Computed values

CaF2-type CoSi₂, (110) in-plane biaxial strain of +1.6% | LDA (remark: without LO-TO splitting) | highest optical phonon frequency at Γ 344 cm-1
ZnAl2Se4 [I-4], -3% uniaxial strain along [001], other dimensions held | r²SCAN (remark: without LO-TO splitting) | highest optical phonon frequency at Γ 382 cm-1
CoRu [P4/nmm] | PET-OMat-S (machine-learned potential) (remark: without LO-TO splitting) | highest optical phonon frequency at Γ 238 cm-1
B1 AlN, (110) in-plane biaxial strain of -1.5% | r²SCAN (remark: without LO-TO splitting) | highest optical phonon frequency at Γ 520 cm-1 [observed: AlN (F-43m): highest zone-centre phonon 646 cm⁻¹ (film, infrared spectroscopic ellipsometry)]
Al₃Se₂S [Cm] | PET-OMat-S+D3(BJ) (machine-learned potential) (remark: without LO-TO splitting) | highest optical phonon frequency at Γ 469 cm-1
ZrMoN₂ [P-6m2], (0001) in-plane biaxial strain of -0.5% | r²SCAN (remark: without LO-TO splitting) | highest optical phonon frequency at Γ 621 cm-1
B₂NP [P-4m2] | LDA (remark: without LO-TO splitting) | highest optical phonon frequency at Γ 923 cm-1
ordered ZnS₀.₅Se₀.₅ [P3m1], uniaxially strained by -1.5% along [11-20] | PET-OMat-S (machine-learned potential) (remark: without LO-TO splitting) | highest optical phonon frequency at Γ 283 cm-1
ordered Mg₀.₂Cd₀.₈Te [I-4m2] | PET-OMat-S (machine-learned potential) (remark: without LO-TO splitting) | highest optical phonon frequency at Γ 257 cm-1
TiO₂(B) [C2/m] | Buckingham (force field) (remark: without LO-TO splitting) | highest optical phonon frequency at Γ 922 cm-1 [observed: TiO2 (C2/m): highest zone-centre phonon 857 cm⁻¹ (nanostructure, Raman spectroscopy)]
ZrPtP₂F₂ [Pm] | SevenNet-l3i5+D3(BJ) (machine-learned potential) (remark: doubtful: it relaxed to a cell whose proportions differ from the given one's by over 8%; without LO-TO splitting) | highest optical phonon frequency at Γ 563 cm-1
MgZn3S4 [P3m1], +1.5% biaxial strain in the (0001) plane, other dimensions held | PET-OMat-S (machine-learned potential) (remark: without LO-TO splitting) | highest optical phonon frequency at Γ 367 cm-1